Computed values

According to r2SCAN, Ba<sub>2</sub>GeZn [Fm-3m, #225] (keeping the Ba<sub>2</sub>ZnSn lattice) (remark: without LO-TO splitting) has a highest-frequency Γ mode without LO–TO splitting of 85 cm^-1.
According to r²SCAN+D3(BJ), Sr3SSe2 [P-3m1] (at 0.5 GPa) (remark: without LO-TO splitting) has a highest-frequency Γ mode without LO–TO splitting of 243 cm^-1.
According to HSE06, Ir<sub>5</sub>Ti [Cmmm, #65] (remark: without LO-TO splitting) has a highest-frequency Γ mode without LO–TO splitting of 269 cm^-1.
According to PBEsol, Cd<sub>3</sub>MgS<sub>4</sub> [C2/m, #12] (remark: without LO-TO splitting) has a highest-frequency Γ mode without LO–TO splitting of 276 cm^-1.
At the r2SCAN level, Hf<sub>3</sub>O<sub>8</sub>Sr<sub>2</sub> [C2/m, #12] (at 4.5 GPa) (remark: without LO-TO splitting) shows a highest-frequency Γ mode without LO–TO splitting of 683 cm^-1.
As measured, GaSb (F-43m) has a highest zone-centre phonon of 226 cm⁻¹ (by Raman scattering, on a bulk sample). According to PBEsol, GaSb-I ((111) in-plane biaxial strain of +2.4%) (remark: without LO-TO splitting) has a highest-frequency Γ mode without LO–TO splitting of 212 cm^-1.
According to HSE06, Ba<sub>2</sub>O<sub>6</sub>SnTa [P4/mmm, #123] (+1.5% [110] uniaxial strain, lateral dimensions fixed) (remark: without LO-TO splitting) has a highest-frequency Γ mode without LO–TO splitting of 639 cm^-1.
In the lab, BaSe (Fm-3m) shows a highest zone-centre phonon of 100 cm⁻¹ (infrared reflection TO mode). According to PBEsol, BaSe [P6<sub>3</sub>/mmc, #194] (remark: without LO-TO splitting) has a highest-frequency Γ mode without LO–TO splitting of 151 cm^-1.